{"compound": "CoAuCuIn", "space_group": "F-43m", "system": "-3.6% biaxial strain in the (110) plane", "method": "PET-OMat-S (machine-learned potential)", "volume [Å³/atom]": 14.6}
{"compound": "BaVO₂S", "space_group": "Pmm2", "system": "+0.75% uniaxial strain along [010]", "method": "MACE-MPA-0 (machine-learned potential)", "remark": "doubtful: it relaxed to a cell whose proportions differ from the given one's by over 8%", "volume [Å³/atom]": 18.5}
{"compound": "HfMoSi2", "space_group": "Pmm2", "method": "SevenNet-l3i5 (machine-learned potential)", "remark": "doubtful: it relaxed to a cell whose proportions differ from the given one's by over 8%", "volume [Å³/atom]": 16.4}
{"compound": "CuSbZr₂O₆", "space_group": "P4/mmm", "method": "GGA-PBE", "volume [Å³/atom]": 13.8}
{"compound": "La₂Ni₄Zn₃Ge₃", "space_group": "P6/mmm", "method": "GGA-PBEsol", "volume [Å³/atom]": 16.0}
{"compound": "Li2SnMoO6", "space_group": "R3", "method": "GGA-PBE", "volume [Å³/atom]": 10.7}
{"compound": "SnGeSb₄Se₈", "space_group": "Cm", "system": "+1% uniaxial strain along [100]", "method": "PET-MAD-S 1.6 (machine-learned potential)", "volume [Å³/atom]": 29.2}
{"compound": "AgCuGa₂Se₄", "space_group": "I-4", "system": "at 3 GPa", "method": "GGA-PBEsol", "volume [Å³/atom]": 22.1}
{"compound": "LaFeS₃", "space_group": "R3m", "system": "at 1.5 GPa", "method": "MACE-MPA-0 (machine-learned potential)", "remark": "doubtful: it relaxed to a cell whose proportions differ from the given one's by over 8%", "volume [Å³/atom]": 20.0}
{"compound": "Mg3Cd3S5Se", "space_group": "P3m1", "method": "GGA-PBE", "volume [Å³/atom]": 25.2}
{"compound": "PbSiGe₂", "space_group": "Cm", "method": "PET-OMat-S (machine-learned potential)", "volume [Å³/atom]": 27.3}
{"compound": "ordered HgS₀.₅Se₀.₅", "space_group": "Cm", "method": "r²SCAN", "volume [Å³/atom]": 27.9}
{"compound": "Zn₂FeSi", "space_group": "Fm-3m", "system": "at 12 GPa", "method": "GGA-PBE", "volume [Å³/atom]": 12.3}
{"compound": "NaTlZn₂H₆", "space_group": "P4/mmm", "system": "at 5 GPa", "method": "PET-OMat-S (machine-learned potential)", "volume [Å³/atom]": 10.2}
{"compound": "GaAlO₃", "space_group": "R3c", "method": "GGA-PBEsol", "volume [Å³/atom]": 9.2}
{"compound": "HfTaV4", "space_group": "R-3m", "system": "-1.5% biaxial strain in the (11-20) plane", "method": "GGA-PBE", "volume [Å³/atom]": 15.7}
{"compound": "YAlN₂", "space_group": "P3m1", "system": "-1.6% biaxial strain in the (0001) plane", "method": "GGA-PBEsol", "volume [Å³/atom]": 13.8}
{"compound": "ScBiAl₂O₆", "space_group": "I-42m", "system": "at 5 GPa", "method": "DFT-LDA", "volume [Å³/atom]": 9.6}
{"compound": "Zr₂FeSe₂S₂", "space_group": "Cm", "system": "-0.5% biaxial strain in the (001) plane", "method": "GGA-PBE", "volume [Å³/atom]": 21.3}
{"compound": "WMoS₂Se₂", "space_group": "P-6m2", "system": "+1% uniaxial strain along [1-100]", "method": "PET-OMat-S+D3(BJ) (machine-learned potential)", "volume [Å³/atom]": 18.8}
{"compound": "4H-SiC", "space_group": "P63mc", "system": "+1.5% biaxial strain in the (0001) plane", "method": "PET-OMat-S (machine-learned potential)", "volume [Å³/atom]": 10.8, "lab value": "unstrained SiC (R3m): volume = 10.35 Å³/atom (diffraction)"}
{"compound": "ReC₂", "space_group": "P6₃/mmc", "method": "r²SCAN", "volume [Å³/atom]": 9.7}
{"compound": "Hg₅S₂Se₂Te", "space_group": "R3m", "method": "GGA-PBEsol", "volume [Å³/atom]": 28.7}
{"compound": "B2NP", "space_group": "R3m", "method": "GGA-PBEsol", "volume [Å³/atom]": 8.7}